At the GGA-PBEsol level, orthorhombic CoPt2AgAl4 intermetallic [Pmmm] shows a V/N of 14.0 Å³/atom.
In experiments on unstrained C14H16Cl2N2O6 (P-1), the volume is 9.91 Å³/atom (180 K, diffraction). At the PET-MAD-S 1.6+D3(BJ) (machine-learned potential) level, triclinic C14H16Cl2N2O6 [P-1] (+2.4% biaxial strain parallel to (100)) shows a V/N of 9.8 Å³/atom.
According to SevenNet-l3i5 (machine-learned potential), tetragonal FeCoAl2 intermetallic [P4/mmm] has a V/N of 11.8 Å³/atom.
At the r²SCAN level, cubic chromium germanide (Cr3Ge) [Fm-3m] shows a V/N of 13.2 Å³/atom.
At the HISS level, Sr9Cd4Bi9 [Pbam] shows a V/N of 35.0 Å³/atom.
According to PET-OMat-S (machine-learned potential), cubic tungsten palladium gallium sulfide (W4PdGaS8) [F-43m] has a V/N of 18.6 Å³/atom.
At the HSE level, Ag8Pb [I4/mmm] shows a V/N of 18.8 Å³/atom.
According to GGA-PBEsol, cubic Si3Bi4 [P-43m] has a V/N of 30.5 Å³/atom.